First-principles data

Within PBEsol, A15 V3Ga (space group Pm-3n) (+3% biaxial strain in the (001) plane) (remark: without LO-TO splitting) is found to have a highest Γ-point phonon frequency of 271 cm⁻¹.
Within rVV10, Pb2SnBr6 (space group R-3m) (at 4 GPa) (remark: without LO-TO splitting) is found to have a highest Γ-point phonon frequency of 177 cm⁻¹.
Pt₄Sc₂Mg₂B (space group I4/mmm) was studied in PET-OMat-S (machine-learned potential) (remark: without LO-TO splitting), where its highest Γ-point phonon frequency equals 584 cm⁻¹.
Within PET-OMat-S (machine-learned potential), CdHg3ZnS5 (space group R3m) (at 2 GPa) (remark: without LO-TO splitting) is found to have a highest Γ-point phonon frequency of 315 cm⁻¹.
Ni₅Si (space group Cmmm) was studied in HSE06 (remark: doubtful; without LO-TO splitting), where its highest Γ-point phonon frequency equals 319 cm⁻¹.
CaSn2S3 (space group P-3m1) was studied in HSE06 (remark: without LO-TO splitting), where its highest Γ-point phonon frequency equals 263 cm⁻¹.
AlTlZnSe₃Te (space group P1) ((001) plane strained biaxially by -1.5%) was studied in r2SCAN (remark: without LO-TO splitting), where its highest Γ-point phonon frequency equals 357 cm⁻¹.
Within r2SCAN, AgBGeO4 (space group I-4) (remark: without LO-TO splitting) is found to have a highest Γ-point phonon frequency of 945 cm⁻¹.
Within HSE06, HfMnF₆ (space group R3̄) (remark: without LO-TO splitting) is found to have a highest Γ-point phonon frequency of 650 cm⁻¹.
Within MACE-MPA-0 (machine-learned potential), AlTiO₃ (space group R3̄) (same cell size and shape as TiRuO₃) (remark: doubtful: it relaxed to a cell whose proportions differ from the given one's by over 8%; without LO-TO splitting) is found to have a highest Γ-point phonon frequency of 591 cm⁻¹.
Within PET-OMat-S (machine-learned potential), Co₆TiZr₂Sc₃ (space group Cmmm) (remark: without LO-TO splitting) is found to have a highest Γ-point phonon frequency of 281 cm⁻¹.
AuAgCl6 (space group R-3) (-1% biaxial strain in the (0001) plane) was studied in PBEsol+D3(BJ)-ATM (remark: without LO-TO splitting), where its highest Γ-point phonon frequency equals 315 cm⁻¹.
CuRhZrSc (space group F4̄3m) ((001) plane strained biaxially by +0.75%) was studied in PET-OMAD-S (machine-learned potential) (remark: without LO-TO splitting), where its highest Γ-point phonon frequency equals 236 cm⁻¹.
B3 aluminium antimonide ((001) plane strained biaxially by -3.6%, remaining dimensions unchanged) was studied in HSE06 (remark: without LO-TO splitting), where its highest Γ-point phonon frequency equals 350 cm⁻¹. Measurements on unstrained AlSb (F-43m) find a highest zone-centre phonon of 319 cm⁻¹ (infrared reststrahlen reflectivity).
Within PBEsol, PdScAs (space group F4̄3m) (remark: without LO-TO splitting) is found to have a highest Γ-point phonon frequency of 234 cm⁻¹.
Within PET-MAD-S 1.6 (machine-learned potential), Bi₂Al₃AgTe₂ (space group P4̄m2) (remark: without LO-TO splitting) is found to have a highest Γ-point phonon frequency of 330 cm⁻¹.